{"formula": "tetragonal BaMgBiCl", "sg": "P4/nmm", "case": "pressurized to 1.5 GPa", "xc": "MACE-MPA-0 (machine-learned potential)", "volume [Å³ per atom]": 34.9}
{"formula": "cubic Na2InSn", "sg": "F-43m", "xc": "r2SCAN", "volume [Å³ per atom]": 26.1}
{"formula": "orthorhombic Ag2S", "sg": "Cmcm", "case": "under uniaxial strain of -3% in the [100] direction", "xc": "MACE-MPA-0+D3(BJ) (machine-learned potential)", "remark": "doubtful: it relaxed to a cell whose proportions differ from the given one's by over 8%", "volume [Å³ per atom]": 19.1, "experiment": "unstrained Ag2S (P21/c): volume = 18.90 Å³/atom (diffraction)"}
{"formula": "monoclinic YGa2Al3N6", "sg": "Cm", "xc": "r2SCAN", "volume [Å³ per atom]": 11.9}
{"formula": "hexagonal Pt5B4", "sg": "P6_3/mmc", "xc": "PET-OMat-S (machine-learned potential)", "volume [Å³ per atom]": 11.8}
{"formula": "trigonal In3GaTe2Se2", "sg": "P3m1", "xc": "PBE+D3(BJ)", "volume [Å³ per atom]": 30.8}
{"formula": "orthorhombic Mn2FeCo", "sg": "Pmm2", "xc": "PBE", "remark": "doubtful", "volume [Å³ per atom]": 10.4}
{"formula": "orthorhombic MgZn2O3", "sg": "Cmc2_1", "case": "under uniaxial strain of +0.8% in the [010] direction", "xc": "PET-OMat-S (machine-learned potential)", "volume [Å³ per atom]": 12.4}
{"formula": "trigonal ordered MoS0.5Se1.5", "sg": "P3m1", "case": "ε_biax = +3% in the (0001) plane", "xc": "GFN1-xTB (tight binding)", "remark": "doubtful: it relaxed to a cell whose proportions differ from the given one's by over 8%", "volume [Å³ per atom]": 20.6}
{"formula": "cubic NiSe", "sg": "Fm-3m", "case": "ε_biax = +1% in the (001) plane", "xc": "PET-OMAD-S (machine-learned potential)", "volume [Å³ per atom]": 14.9, "experiment": "unstrained NiSe (P63/mmc): volume = 15.55 Å³/atom (diffraction)"}
{"formula": "PbSb2O6-type CaSb2O6", "sg": "P-31m", "case": "under uniaxial strain of +2.25% in the [1-100] direction", "xc": "PBEsol", "volume [Å³ per atom]": 13.5, "experiment": "unstrained CaSb2O6 (P-31m): volume = 13.27 Å³/atom (294 K, diffraction)"}
{"formula": "tetragonal VCoNiSi6", "sg": "I4mm", "case": "ε_biax = +2% in the (001) plane", "xc": "MACE-MPA-0 (machine-learned potential)", "volume [Å³ per atom]": 14.1}
{"formula": "ZrSe2", "sg": "Pca21", "case": "at 7.5 GPa", "xc": "PBEsol", "volume [Å³ per atom]": 20.6}
{"formula": "trigonal TaSi2CGe2", "sg": "P3m1", "xc": "r2SCAN", "volume [Å³ per atom]": 16.8}
{"formula": "trigonal Rb2PdC2", "sg": "P-3m1", "xc": "PBEsol", "volume [Å³ per atom]": 25.7, "experiment": "volume = 26.30 Å³/atom (diffraction)"}
{"formula": "hexagonal Pd3Sn", "sg": "P-6m2", "case": "ε_biax = +2.4% in the (0001) plane", "xc": "SevenNet-0 (machine-learned potential)", "volume [Å³ per atom]": 17.9, "experiment": "unstrained Pd3Sn (Pm-3m): volume = 15.61 Å³/atom (diffraction)"}
{"formula": "monoclinic Ta3IrO8", "sg": "P2/m", "xc": "LDA", "volume [Å³ per atom]": 11.2}
{"formula": "trigonal CsAlMo2O8", "sg": "P-3m1", "xc": "PBEsol", "volume [Å³ per atom]": 17.9, "experiment": "volume = 17.87 Å³/atom (diffraction)"}
{"formula": "orthorhombic W2MoSi6", "sg": "C222", "case": "ε_biax = +0.5% in the (001) plane", "xc": "PET-OMAD-S (machine-learned potential)", "volume [Å³ per atom]": 13.4}
{"formula": "HfMo2N3", "sg": "P63/mmc", "case": "+2% biaxial strain in the (11-20) plane", "xc": "PET-OMat-S (machine-learned potential)", "volume [Å³ per atom]": 10.9}
{"formula": "Al5InSb6", "sg": "P31m", "case": "-2% biaxial strain in the (0001) plane", "xc": "PBE", "volume [Å³ per atom]": 30.3}
{"formula": "monoclinic SnGe3Si2N8", "sg": "Pm", "case": "ε_biax = +1.5% in the (001) plane", "xc": "PBE+D3(BJ)", "volume [Å³ per atom]": 12.6}
{"formula": "rhombohedral LiNbS3", "sg": "R-3", "case": "under uniaxial strain of -1.5% in the [1-100] direction", "xc": "PET-OMat-S (machine-learned potential)", "volume [Å³ per atom]": 19.9}
{"formula": "cubic Sr3NBi", "sg": "Pm-3m", "xc": "PBE+D3(BJ)", "volume [Å³ per atom]": 28.5}
{"formula": "ScSn3Si4", "sg": "Pm-3m", "case": "+1.5% biaxial strain in the (001) plane", "xc": "PBEsol", "volume [Å³ per atom]": 22.3}
{"formula": "hexagonal Fe7Ru", "sg": "P-6m2", "case": "pressurized to 16 GPa", "xc": "r2SCAN", "volume [Å³ per atom]": 9.9}
{"formula": "TlSe-type KInS2", "sg": "I4/mcm", "xc": "r2SCAN", "volume [Å³ per atom]": 25.6, "experiment": "KInS2 (C2/c): volume = 27.91 Å³/atom (diffraction)"}
{"formula": "monoclinic Zn2BiNbN4", "sg": "Pm", "xc": "PET-OMAD-S (machine-learned potential)", "volume [Å³ per atom]": 13.1}
{"formula": "monoclinic Pd2Au3Cu2Si3", "sg": "P2/m", "xc": "PBEsol", "volume [Å³ per atom]": 15.2}
{"formula": "MnGa2O4", "sg": "Fd-3m", "xc": "r2SCAN", "volume [Å³ per atom]": 10.9}
{"formula": "tetragonal Hf2Au", "sg": "I4/mmm", "case": "ε_biax = -1.5% in the (001) plane", "xc": "PBE", "volume [Å³ per atom]": 20.3, "experiment": "unstrained Hf2Au (I4/mmm): volume = 20.19 Å³/atom (diffraction)"}
{"formula": "HfO2", "sg": "Pbcn", "xc": "SevenNet-l3i5 (machine-learned potential)", "volume [Å³ per atom]": 12.4, "experiment": "HfO2 (P21/c): volume = 11.53 Å³/atom (diffraction)"}